First-principles data

Within r²SCAN, CaAl2O4 [P21] is found to have a calculated least direct gap of 5.10 eV.
SiNI [Pca21, No. 29] was studied in HSE, where its calculated least direct gap equals 3.57 eV.
Within HSE, KSr2Ca2Ta3S12 [I-42d, No. 122] is found to have a calculated least direct gap of 3.40 eV.
Within HSE06+D3, AuI (gold iodide) [P4/nmm, No. 129] is found to have a calculated least direct gap of 0.90 eV, a density of 9.73 g/cm³ and an energy above competing phases of 124 meV/atom. In the lab, AuI (P42/ncm) shows a density of 8.25 g/cm³ (293 K, pycnometry).
Rb2SiSb2 [Ibam, No. 72] was studied in HSE, where its calculated least direct gap equals 1.38 eV.
LuAgS2 (lutetium silver sulfide) [I41md, No. 109] was studied in HSE, where its calculated least direct gap equals 3.15 eV, its density equals 6.75 g/cm³ and its energy above competing phases equals 28 meV/atom.
Within HSE06+D3, BaSbO2Cl [Cmcm, No. 63] is found to have a calculated least direct gap of 4.07 eV, a density of 5.43 g/cm³ and an energy above competing phases of -50 meV/atom.
SnS2 (tin sulfide) [R-3m, No. 166] was studied in HSE, where its calculated least direct gap equals 2.19 eV. As measured, SnS2 (P-3m1) has a smallest direct gap of 2.88 eV (optical measurement).
Sr3Ge2O3Te3 [R3m] was studied in HSE, where its calculated least direct gap equals 1.81 eV.
Within HSE, TlNbO3 (thallium niobium oxide) [Pm-3m, No. 221] is found to have a calculated least direct gap of 0.76 eV and a calculated band gap with spin-orbit coupling of 0.72 eV.
BSeBr [P21/c, No. 14] was studied in r2SCAN+rVV10, where its calculated least direct gap equals 1.97 eV.
Tl2HfS3 [P21/m] was studied in HSE, where its calculated least direct gap equals 1.82 eV.
Within HSE, LiBH3 [C2/m] is found to have a calculated least direct gap of 6.53 eV.
Within HSE, KScS2 (potassium scandium sulfide) [R-3m, No. 166] is found to have a calculated least direct gap of 3.71 eV.
PdZr2S4 (palladium zirconium sulfide) [Pm, No. 6] was studied in HSE, where its calculated least direct gap equals 1.41 eV.
La2NI2Br [Ibam, No. 72] was studied in HSE, where its calculated least direct gap equals 3.66 eV.